monoclinic V4Ni3MgO12 (C2/m) by PBE+U -> net magnetization 0.1 Bohr magnetons per atom
rhombohedral Re2VBa4O12 (R-3m) by PBE+U -> mean atomic volume 14 A^3/atom
alpha-NaH2N, uniaxial ε_[001] = +4.5%, ε⊥ = 0 by GGA-PBE -> me* 0.45 m0
hexagonal Sn2CoLi6 (P-62m) by PET-OMat-S (machine-learned potential) (remark: without LO-TO splitting) -> highest-frequency Γ mode without LO–TO splitting 359 1/cm
cubic TiSrO3, under uniaxial strain of +1.5% in the [111] direction by optB88-vdW -> mean atomic volume 12 A^3/atom; vs measured: unstrained TiSrO3 (Pm-3m): volume = 11.85 Å³/atom (diffraction)
hexagonal NbTaC2 (P-6m2), applied [11-20]–[1-100] shear of +4.5% by GGA-PBEsol -> mean nearest-neighbour (NN) spacing 2.242 Å, minimum first-shell distance around C 2.240 Å, maximum distance from C to its first-shell neighbors 2.273 Å
trigonal ZnCdTe2 (P3m1) by DFT-LDA -> calculated direct band gap 0.748 eV
MoS2, sheet, uniaxially strained by -0.5% along a shortest lattice vector by non-SCC DFTB+LJ (tight binding) -> wavenumber of the lowest-lying optical phonon at the Brillouin zone centre (negative if imaginary) 479.4 1/cm
HgAs2O6 (P-31m), +0.75% biaxial strain in the (0001) plane by PET-OMat-S (machine-learned potential) -> wavenumber of the lowest-lying optical phonon at the Brillouin zone centre (negative if imaginary) 94.29 1/cm
MoReS4, sheet by DFT-LDA -> workfunction 4.7 eV
RuGa3 (P42/mnm) by GGA-PBEsol -> mean atomic volume 17 A^3/atom; vs measured: volume = 17.56 Å³/atom (diffraction)
orthorhombic AlInYN3 (Imm2) by PET-OMat-S (machine-learned potential) -> wavenumber of the lowest-lying optical phonon at the Brillouin zone centre (negative if imaginary) -251.0 1/cm